Calculated properties

1. C54-titanium disilicide, under uniaxial strain of +1% in the [001] direction: PBEsol V/N 14 Å^3/atom [measured: unstrained TiSi2 (Fddd): volume 14.14 Å³/atom (diffraction)]
2. Ag5CuSn2 (Pmm2): PBE V/N 19 Å^3/atom
3. rocksalt lanthanum monosulfide (Fm$\bar{3}$m): PBEsol V/N 24 Å^3/atom [measured: volume 24.24 Å³/atom (diffraction)]
4. CsCl-type HgMn (Pm$\bar{3}$m): PBE (remark: not the ground state) V/N 18 Å^3/atom [measured: volume 18.38 Å³/atom (diffraction)]